Simulation summary

## Ag
PBE+rVV10L results
volume: 17.4 Å³ per atom
measured: volume = 17.05 Å³/atom (293 K, diffraction)

## VIr3 (I4/mmm)
CHGNet 0.3.0 (machine-learned potential) results
volume: 14.1 Å³ per atom
measured: VIr3 (Pm-3m): volume = 13.85 Å³/atom (diffraction)

## Zr$_3$CN$_2$ (P$\bar{3}$m1), +0.75% isotropic strain within the (11$\bar{2}$0) plane
PET-OMat-S (machine-learned potential) results
volume: 12.6 Å³ per atom

## MnFeCo$_4$Ni$_2$ (P3m1)
MEAM (force field) results
volume: 11.3 Å³ per atom